First-principles data

According to r2SCAN meta-GGA, Hf3PdAu2Al3 [R3m] (no spin) has a calculated electronic band gap of 0.0 eV.

At the r2SCAN meta-GGA level, PbZrS3 [Pnma] shows a calculated electronic band gap of 1.1 eV.

According to r2SCAN meta-GGA, Sr2GaTcO6 [P4/mmm] has a calculated electronic band gap of 0.0 eV.

According to GGA-PBE, Sc₃B₃C₇ [Pm] has a calculated electronic band gap of 0.0 eV.

At the GGA-PBE level, CuO [I4/mmm] shows a calculated electronic band gap of 0.0 eV.

At the HSE06 hybrid DFT level, LaCuCdAs₂ [P3m1] shows a calculated electronic band gap of 0.5 eV.

In experiments on KSbP2S6 (P21), the optical gap is 2.9 eV (give or take 0.1, at room temperature, by diffuse reflectance, on a powder). According to HSE06 hybrid DFT, KSbP₂S₆ [P2₁] has a calculated electronic band gap of 3.2 eV.

At the HSE06 hybrid DFT level, CsZn₄As₃ [P4/mmm] shows a calculated electronic band gap of 0.6 eV.

According to HSE06 hybrid DFT, RbAuF4 [I4/mcm] has a calculated electronic band gap of 4.9 eV.

At the r2SCAN+U level, Na₃MnGaO₃F₂ [P3m1] shows a calculated electronic band gap of 1.6 eV.

At the r2SCAN meta-GGA level, Li4GeO3(O2) [Pmn21] shows a calculated electronic band gap of 1.8 eV.

At the r2SCAN meta-GGA level, CsNaS [P2₁3] shows a calculated electronic band gap of 2.7 eV.

At the r2SCAN meta-GGA level, TlTaF₆ [Fm3̄m] shows a calculated electronic band gap of 5.5 eV.

According to GW (G0W0 from r2SCAN), dolomite CaMg(CO₃)₂ [R3̄] (start: r²SCAN) has a calculated electronic band gap of 9.1 eV.

According to r2SCAN+rVV10, InSn2Br5 [I4/mcm] has a calculated electronic band gap of 2.4 eV.

At the HSE06 hybrid DFT level, Na₄Mg(SCN)₆ [P3̄1c] shows a calculated electronic band gap of 5.4 eV.

At the HSE06 hybrid DFT level, TlAlF4 [P4/mbm] shows a calculated electronic band gap of 5.4 eV.

According to HSE06 hybrid DFT, Pd₂OCl₂ [I4₁/amd] has a calculated electronic band gap of 2.5 eV.

According to HSE06 hybrid DFT, LiAgY2Te4 [P3m1] has a calculated electronic band gap of 1.5 eV.

According to r2SCAN meta-GGA, cubic perovskite BaNbO₃ has a calculated electronic band gap of 0.0 eV.

Experimentally, Ag0.5Ga0.5Ge0.5Se2 (alloy, I-42d) has a band gap of 1.85 eV (optical absorption). At the HSE06 hybrid DFT level, AgGaGeSe₄ [I4̄] shows a calculated electronic band gap of 2.3 eV.

According to an optimally tuned hybrid with spin-orbit coupling, Li6YScO6 [R3] has a calculated electronic band gap of 7.8 eV.

Measurements on Ba2BiTaO6 (R-3) find a band gap of 3.2 eV (film, 40 nm, optical absorption). At the r2SCANh level, cubic Ba2BiTaO6 [Fm-3m] shows a calculated electronic band gap of 3.7 eV.

When Sn2P2Se6 (P21/c) is measured, the band gap is 1.73 eV (single crystal). According to HSE06+D3, paraelectric Sn2P2Se6 [P21/c] has a calculated electronic band gap of 1.5 eV.